At the DFT-LDA level, a nanosheet of WMoS₄ in Cmm2 (3 layers) shows an electron affinity (EA) of 4.42 eV. At the r2SCAN meta-GGA level, AlGaNb₂O₈ in P1̄ shows an E_form of -2.87 eV per atom. According to DFT-LDA, the (101̄0) surface plane of SrMg₂Ag₂Sn₂ in R3̄m (5.4 Å film) has a workfunction of 2.96 eV. According to SevenNet-l3i5 (machine-learned potential), a neutral Mn-on-In antisite defect (site 2 of 2) in MnPt₁₂In₃ in P4/mmm (32-atom cell, from the pure elements) has a ΔEf of 0.21 eV. At the r2SCAN meta-GGA level, the (112̄0) surface plane of CdHgTe₂ in P3m1 (11.5 Å film) shows a surface energy of 0.17 J/m2. According to HISS+SOC, W₃Mo₂S₇Se₃ in Cm has a calculated minimum direct energy gap of 1.930 eV and a hole conductivity effective mass (directional harmonic mean) of 0.631 mₑ. According to MACE-MPA-0 (machine-learned potential), substitutional Cu on the Cr site in MgCrPd₆ in Pmmm (1 in 4) has a substitution energy E_sub of 0.14 eV. At the r2SCAN+SOC level, the (110) surface plane of Ru₂GeSi in Fm3̄m (8.4 Å film) shows a workfunction of 4.83 eV. At the HSE06 hybrid DFT level, substitutional K on the Ta site in Ta₂Si in I4/mcm (1 in 16) shows a substitution energy E_sub of 6.40 eV. According to r2SCAN+rVV10, NiPd2Sn4 in P1 has a volume of 19.4 Å³/atom. At the DFT (PBEsol) level, YPdGe2 in P21/m shows a density of states N(E) averaged over approximately EF ± 0.4 eV of 0.352 states/eV per atom. At the DFT (PBEsol) level, a neutral vacancy on the Cl sublattice in a sheet of CaOCl (24-atom cell, from the pure elements) shows a ΔEf of 2.48 eV. At the TASK level, BaS₃ in Aea2 shows a calculated VBM–CBM gap of 2.12 eV. When BaS3 (P-421m) is measured, the band gap is 2.51 eV (nanostructure, diffuse reflectance). According to HISS, Pd₂Si₅GeP₄ in P1 has a me* of 0.21 mₑ. At the DFT-LDA level, the (110) surface plane of ScCuSSe in C2/m (10.7 Å film) (remark: doubtful: it includes the strain energy of another functional's geometry) shows a surface energy of 0.80 J/m2. At the v2-sregTM level, a thin (110)-oriented layer of MoCr (about 10 Å thick, with W for the outermost Cr) shows a density of states N(E) averaged over approximately EF ± 0.2 eV of 0.861 states/eV per atom.